Within HSE06, Sn6SiO8 (space group F-43m) is found to have an onset of strong absorption (10 per μm) of 3.782 eV, a reflectance at 589 nm of 15.02 %, a refractive index at 589 nm of 2.266, an extinction coefficient at 589 nm of 0.000, a refractive index at 193 nm of 1.526 and an extinction coefficient at 193 nm of 1.382.
NbPtGe (space group #186) was studied in HSE06, where its density of states within about 0.2 eV of the Fermi level equals 0.540 states/eV per atom, its shear modulus (Hill average) equals 57.52 GPa, its Young's modulus (Hill average) equals 156.8 GPa, its elastic constant C11 equals 313.8 GPa, its elastic constant C12 equals 207.8 GPa and its elastic constant C13 equals 130.3 GPa.
Within LDA, ScAgCuGa (space group F-43m) (remark: doubtful: it includes the strain energy of another functional's geometry) is found to have an energy of formation of -0.35 eV/atom.
In5N2PSbAs (space group Cm) was studied in WC (remark: doubtful: it includes the strain energy of another functional's geometry), where its energy of mixing from In5N2PAs2 and In5N2PSb2 in the Imm2 structure equals -0.046 meV/atom.
Within revPBE0, Mn3ZnS2Te2 (space group Pm) (+3.6% shear strain between [001] and [010]) is found to have a theoretical band gap of 2.89 eV.
YNaSSe (space group #65) was studied in r2SCAN, where its mean electronic relative permittivity equals 5.570 and its long-wavelength refractive index (mean over directions) equals 2.360.
Within r2SCAN, LiLuSTe (space group #156) is found to have an energy of formation of -1.75 eV/atom.
In3V2NiSe6 (space group #189) was studied in HSE06, where its net moment equals 0.33 μB/atom.
CuGaSTe (space group #164) was studied in HSE06+D3(BJ), where its volume equals 21.3 Å³/atom.
Cd2Zn3S3Se2 (space group R3m) was studied in HISS+SOC, where its mean electron mass equals 0.18 m_e.
SrRuCdH6 (space group #8) was studied in RPA@r²SCAN, where its energy of formation equals -0.27 eV/atom.
ordered Cd0.5Hg0.5O (space group #59) was studied in optB88-vdW, where its volume equals 14.2 Å³/atom. Experimentally, Cd0.5Hg0.5O (C2/m) has a volume of 15.04 Å³/atom (diffraction).
BaSrCa2P2O (space group #107) (+1% axial strain along [001] at fixed cross-section) was studied in MACE-MPA-0 (machine-learned potential), where its lowest optical phonon at the zone centre (negative if imaginary) equals 74.80 cm⁻¹.
Within r²SCAN+D3(BJ)-ATM, BaSi4O9 (space group P-6c2) (remark: doubtful: it includes the strain energy of another functional's geometry) is found to have an energy of formation of -3.13 eV/atom.
CsZnAs (space group #187) was studied in HSE06, where its mean electron mass equals 0.10 m_e.
CaScGa (space group #194) was studied in PET-OMat-S (machine-learned potential), where its lowest optical phonon at the zone centre (negative if imaginary) equals 73.97 cm⁻¹.